First-principles data

| Compound | Space group | System | Theory | Remark | Result | experimental value |
|---|---|---|---|---|---|---|
| LaCuOS | #129 | at the r2SCAN geometry | PBE0 | - | calculated band gap Eg 3.60 eV | band gap = 3.1 eV |
| Heusler Ru2VSi | - | - | HSEsol | - | average volume per atom 12.5 Å^3/atom | - |
| C16 Zr2Ni | - | - | r2SCAN+rVV10 | - | elastic constant C33 165 GPa; elastic constant C44 25.4 GPa; elastic constant C66 5.0 GPa | C33 = 147 GPa (CuAl2 (C16) type), C44 = 23.99 GPa (single crystal, 293 K), C66 = 9.66 GPa (single crystal, 293 K) |
| M-type hexaferrite SrFe12O19 | - | - | r2SCAN+rVV10 | - | cell parameter a 5.845 Å; c-axis lattice parameter 22.886 Å | a = 5.864, c = 23.03 Å (M-type hexagonal ferrite) |
| Nd2Zr2O7 | Fd-3m | - | optB88-vdW | - | heat of formation -3.75 eV atom⁻¹ | formation enthalpy = -967.24 kcal/mol (298 K) |
| beta-LiAl | - | - | vdW-DF-cx | - | cell parameter a 6.363 Å | a = 6.36 Å (B32 (NaTl type)) |
| InSb2Se4Br | #12 | - | PBE0 | - | calculated band gap Eg 2.28 eV | band gap = 1.35 eV (UV-vis diffuse reflectance) |
| B1 LiBr | - | - | PBE+D3 | - | elastic constant C33 57.4 GPa; elastic constant C44 22.1 GPa; elastic constant C66 22.1 GPa | C44 = 19.1 GPa (single crystal, 298 K) |
| CsYHgSe3 | #63 | - | PBE | - | cell parameter a 4.301 Å; lattice parameter b 16.374 Å; c-axis lattice parameter 11.164 Å | a = 4.223, b = 15.839, c = 10.997 Å (153 K, diffraction, on the paper's own axes) |
| A15 Ti3Ir | - | - | revPBE+D3 | - | longitudinal sound velocity 4.88 km s⁻¹; transverse sound speed cT 1.67 km s⁻¹; T_Debye 230 K | Debye temperature = 239 K (polycrystal, calorimetric, T³ term of the low-temperature heat capacity) |
| MnGa4 | #229 | - | vdW-DF-cx | - | cell parameter a 5.539 Å | a = 5.596 Å (cubic PtHg4 type, 300 K, powder X-ray diffraction) |
| CeOs4P12 | #204 | - | vdW-DF-cx | - | average volume per atom 15.5 Å^3/atom | - |
| cubic Rb2S | - | - | PBEsol | - | average volume per atom 37.6 Å^3/atom | volume = 37.31 Å³/atom (diffraction) |
| alpha-KNO3 | Pnma | - | B3LYP | of the electrons alone, at long wavelengths | optical index n 1.41; birefringence Δn 0.151 | refractive index = 1.335 (at 589 nm, lower of two listed indices), size of the birefringence = 0.17 (orthorhombic nitre, at 589 nm) |
| 1T-ZrS2 | - | - | HSE06+D3 | of the electrons alone, at long wavelengths | optical index n 2.83; birefringence Δn 0.666 | refractive index = 1.74 (at 589 nm, least principal value) |
| CsSmGeSe4 | P212121 | - | BLYP | - | heat of formation -1.19 eV atom⁻¹ | - |
| L12 PdAu3 | #221 | - | vdW-DF2 | - | heat of formation -0.07 eV atom⁻¹ | PdAu3 (alloy, Fm-3m): formation enthalpy = -32 kJ/mol, or -0.082 eV/atom (298 K, direct reaction calorimetry) |
| Na2Ti6O13 | C2/m | - | LDA | - | average volume per atom 11.7 Å^3/atom | volume = 12.20 Å³/atom (diffraction) |
| KSb5S8 | #7 | geometry from r2SCAN plus rVV10 nonlocal correlation | mBJ | - | calculated band gap Eg 1.98 eV | optical gap = 1.82 eV (crystalline) |
| A15 V3Ir | - | - | BEEF-vdW | - | heat of formation -0.47 eV atom⁻¹ | - |
| rutile FeF2 | #136 | - | r2SCAN | - | bulk modulus 108 GPa | bulk modulus = 100 GPa |
| jeppeite (K2Ti6O13) | C2/m | - | BLYP | - | heat of formation -3.07 eV atom⁻¹ | - |
| alpha-CoI2 | P-3m1 | on the r2SCAN+U+rVV10 structure | HISS | - | calculated Eg (direct) 3.47 eV | - |
| Nowotny–Juza LiCdP | - | - | optB86b-vdW | - | cell parameter a 6.084 Å | a = 6.087 Å (experimental value quoted from Pearson's Handbook) |